Calculated properties

Within HSE06@PBE, β-BiI ([100] axis strained uniaxially by +3%) is found to have a calculated smallest direct gap of 1.053 eV. As measured, BiI (C2/m) has a band gap of 0.14 eV (ARPES on cleaved).
AlSc$_{2}$N$_{3}$ (Immm, orthorhombic) was studied in r2SCAN, where its calculated smallest direct gap equals 2.039 eV.
GaN (P6$_{3}$/mmc, hexagonal) was studied in rev-vdW-DF2, where its calculated smallest direct gap equals 1.631 eV. Experimentally, GaN (hexagonal, P63mc) has a band gap of 3.4 eV.
NaLi$_{2}$Sb (Fm$\bar{3}$m, cubic) (lattice fixed to that of Li$_{2}$NaBi) was studied in PBEsol0, where its calculated smallest direct gap equals 3.111 eV.
Within LDA, an ultrathin sheet of Sb$_{2}$Te$_{3}$ is found to have a calculated smallest direct gap of 0.752 eV.
Within BLYP, Zn3S2Se (P3m1) is found to have a calculated smallest direct gap of 1.776 eV.
Within PBE0@PBE, SnSiC$_{2}$ (P$\bar{6}$m2, hexagonal) is found to have a calculated smallest direct gap of 1.896 eV.
Within GW (G₀W₀@PBEsol), GaIn$_{3}$P$_{4}$ (P$\bar{4}$3m, cubic) (biaxially strained by -3% in the (001) plane) is found to have a calculated smallest direct gap of 1.409 eV. Measurements on In0.75Ga0.25P (P63mc) find a band gap of 1.6 eV (nanostructure, 10 K, photoluminescence assigned to band-to-band emission).
GeSi2C3 (P3m1) was studied in HSE06+D3(BJ), where its calculated smallest direct gap equals 4.091 eV.
SnSi3Ge4 (Pm) was studied in HSE06 (remark: doubtful: the step to a band edge, which was taken from another method's bands, may not hold here), where its calculated smallest direct gap equals 0.353 eV.
Within PBEsol, an ultrathin sheet of Sc$_{2}$Se$_{2}$Te is found to have a calculated smallest direct gap of 1.342 eV.
Within HSE06, Ti$_{2}$ScKO$_{6}$ (P4/mmm, tetragonal) (lattice fixed to that of KScHf$_{2}$O$_{6}$) is found to have a calculated smallest direct gap of 3.001 eV.
BiBaLiTeO$_{6}$ (F$\bar{4}$3m, cubic) was studied in PBE, where its calculated smallest direct gap equals 1.588 eV.
SnGe$_{13}$ (Cm, monoclinic) was studied in PBE0, where its calculated smallest direct gap equals 0.271 eV.
Within LDA, ZrCl$_{4}$ (P2/c, monoclinic) is found to have a calculated smallest direct gap of 3.464 eV.
CdRbBr$_{3}$ (P6$_{3}$mc, hexagonal) was studied in r2SCAN, where its calculated smallest direct gap equals 3.425 eV.
A two-dimensional crystal of GeBiSbTe₄ (+0.5% biaxial strain in its plane) was studied in LDA, where its calculated smallest direct gap equals 0.490 eV.
Ga$_{2}$InYO$_{6}$ (R3, rhombohedral) (+3% biaxial (10$\bar{1}$0) strain at constant perpendicular cell length) was studied in HSE06@PBE, where its calculated smallest direct gap equals 3.316 eV.
HfO$_{2}$ (C2/m, monoclinic) was studied in HSE06@PBE, where its calculated smallest direct gap equals 7.149 eV. When HfO2 (phase not stated) is measured, the smallest direct gap is 5.9 eV.
Pb$_{4}$SSe$_{3}$ (P4/mmm, tetragonal) (uniaxial [001] strain of -4.5%, laterally clamped) was studied in HSE06, where its calculated smallest direct gap equals 0.292 eV.
Within PBE0@PBE, GeSiO$_{4}$ (C2, monoclinic) (at 12 gigapascals) is found to have a calculated smallest direct gap of 7.061 eV.
PtSn$_{2}$S$_{5}$Se (P3m1, trigonal) was studied in PBE+D3(BJ), where its calculated smallest direct gap equals 1.287 eV.
Within LDA, Bi$_{3}$AgNa$_{2}$S$_{6}$ (C2/m, monoclinic) (biaxially strained by -0.5% in the (001) plane) is found to have a calculated smallest direct gap of 1.193 eV.
Within PBEsol0, Zn$_{2}$SSe (P3m1, trigonal) is found to have a calculated smallest direct gap of 2.996 eV.